tin selenide SnSe₂ (No. 122) by DFT (PBE) (remark: without LO-TO splitting) -> top zone-centre optical mode 231 cm-1
O₄SiSn (No. 9), +2.4% [010] uniaxial strain by MACE-MPA-0+D3(BJ) (machine-learned potential) -> V/N 16.6 Å3/atom
Hg2AsF (P-6m2), -0.75% biaxial strain in the (0001) plane by DFT (PBE) -> density of states within about 0.2 eV of the Fermi energy 0.272 states/eV per atom, average electron speed at the Fermi level 6.001 10⁵ m/s, average in-plane stress (σ_xx + σ_yy)/2 (tensile > 0) -0.784 GPa
La3YO6 (Pm), -0.5% biaxial strain in the (001) plane by BLYP -> computed VBM–CBM gap 3.85 eV
vanadium niobium oxide VNbO₄ (No. 4), spin-polarized, FM by DFT (PBE) -> V/N 11.2 Å3/atom
GePbSn₂ (No. 156) by DFT (PBE) -> density of states within about 0.2 eV of the Fermi energy 0.238 states/eV per atom, average electron speed at the Fermi level 4.002 10⁵ m/s
indium gallium aluminum oxide In₂GaAlO₆ (No. 187), +3% equibiaxial strain in (112̄0) by DFT (PBE) -> strain component in the direction normal to (112̄0) -2.533 %
CsCl-type AlRu by r2SCAN meta-GGA -> density of states within about 0.2 eV of the Fermi energy 0.756 states/eV per atom, average electron speed at the Fermi level 5.795 10⁵ m/s
tungsten molybdenum sulfide WMoS₄ (No. 187), -1.2% [112̄0] uniaxial strain by PBE+D3(BJ) (remark: without LO-TO splitting) -> top zone-centre optical mode 469 cm-1
chalcopyrite As₂GeZn, -3% [001] uniaxial strain by r2SCAN meta-GGA -> computed smallest valence-to-conduction band gap at the same k-point 0.595 eV; vs measured: unstrained As2GeZn (chalcopyrite, I-42d): band gap 1.15 eV (300 K)
Ga2TeSe (R3m), at 4 GPa by PBE+D3(BJ) (remark: doubtful: the gap is so narrow that the bands may be crossed or inverted) -> computed smallest valence-to-conduction band gap at the same k-point 0.294 eV; vs measured: GaTe0.5Se0.5 (alloy, monoclinic, C2/m): band gap 1.8 eV (nanostructure, photoluminescence)
Ti3InN4 (Pm-3m) by DFT-LDA -> density of states within about 0.2 eV of the Fermi energy 0.498 states/eV per atom
copper aluminum telluride CuAlTe₂, atomically thin sheet, uniaxial strain ε_yy = +6%, y in-plane and ⊥ shortest lattice vector by PW91 -> computed VBM–CBM gap 0.34 eV
intermetallic ScRe₆Sn₆ (No. 191), in the ScMn₆Sn₆ lattice by DFT (PBEsol) -> density of states within about 0.4 eV of the Fermi energy 0.817 states/eV per atom
GePbSSe (No. 26), -1% equibiaxial strain in (010) by GW (G0W0@PBE) (remark: doubtful) -> computed VBM–CBM gap 0.86 eV
Ag₂AsLi₂Sb₃Sn₂ (No. 42), -1.6% equibiaxial strain in (100) by DFT (PBE) -> largest Li–ligand distance in the first coordination shell 3.382 Å, strain component in the direction normal to (100) 1.544 %
aluminum tantalum oxide AlTaO₄ (No. 65) by DFT (PBEsol) -> V/N 10.4 Å3/atom; vs measured: AlTaO4 (C2/m): volume 11.73 Å³/atom (diffraction)
InO₂ScSe (No. 10) by DFT-LDA -> computed VBM–CBM gap 0.00 eV
intermetallic Nb₇V (No. 10) by DFT (PBEsol) -> lattice constant a 2.828 Å, unit cell dimension b 9.096 Å, unit-cell edge length c 5.356 Å, crystal density 8.583 g/cm3, mean NN distance 2.745 Å, β angle of the conventional unit cell 100.0 °
RbSe₆Te₂ (No. 166) by r2SCAN meta-GGA -> lattice constant a 9.545 Å, unit-cell edge length c 24.12 Å, crystal density 4.265 g/cm3, mean NN distance 2.716 Å, minimum first-shell distance around Te 2.682 Å, largest Te–ligand distance in the first coordination shell 3.060 Å
tantalum niobium nitride TaNbN₂ (No. 156), at a pressure of 20 GPa by r2SCAN meta-GGA -> relative volume variation -6.992 %
yttrium hafnium nitride YHfN₂ (No. 123) by PET-OMat-S (machine-learned potential) -> enthalpy of formation -1.76 eV/atom
ZnSbCoO4 (P4322) by r2SCAN meta-GGA -> largest atomic spin magnetic moment 2.590 μ_B
lead zirconium titanium oxide Pb₂ZrTiO₆ (No. 25), +1.6% equibiaxial strain in (001) by DFT (PBEsol) -> largest Pb–ligand distance in the first coordination shell 2.961 Å, strain component in the direction normal to (001) -2.020 %